As2O3 in Fdd2; DFT-r2SCAN; V/N: 17.9 Å³ per atom; vs experiment: As2O3 (P21/c): volume = 16.25 Å³/atom (100 K, diffraction)
In$_{3}$GaSe$_{3}$S in P3m1, under biaxial strain of +1.5% in the (0001) plane; r²SCAN+rVV10; computed E$_{g}$: 0.59 eV
TaNbO5 in Pmmm; DFT-PBEsol (remark: doubtful: the cells may differ in a second way, such as a distortion that only some of them made, so their differences needn't come from the stated change); energy per atom referenced to the P2/m atomic arrangement: -0.186 meV/atom
zinc-blende BeSe in F-43m, -2.4% uniaxial strain along [111]; DFT-PBEsol; unit-cell parameter a: 5.104 angstrom; mass per unit volume: 4.398 g/cm^3; average nearest-neighbor distance ⟨d$_{NN}$⟩: 2.190 angstrom; shortest Se–neighbor distance in the first coordination shell: 2.190 angstrom; maximum first-shell bond length around selenium: 2.217 angstrom; mean transverse normal strain: 0.443 %; vs experiment: unstrained BeSe (sphalerite, F-43m): a = 5.139 Å (298 K), density = 4.315 g/cm³